Simulation summary

| formula | symmetry | case | measured | functional | result |
|---|---|---|---|---|---|
| 3C-SiC | F-43m | +2.4% uniaxial strain along [001] | unstrained SiC (F-43m): volume 10.35 Å³/atom (diffraction) | DFT-PBEsol | volume 10.5 Å³ per atom |
| SnO | - | sheet, +0.5% uniaxial strain along a shortest lattice vector | - | DFT-r2SCAN | electron affinity 2.36 eV |
| Cu₂In₂SSe₃ | C2 | - | - | PET-OMAD-S (machine-learned potential) | formation energy -0.43 eV per atom |
| CoAgAl₂ | P4/mmm | - | - | PET-OMat-S (machine-learned potential) | lowest optical phonon at the zone centre (negative if imaginary) 81.24 cm⁻¹ |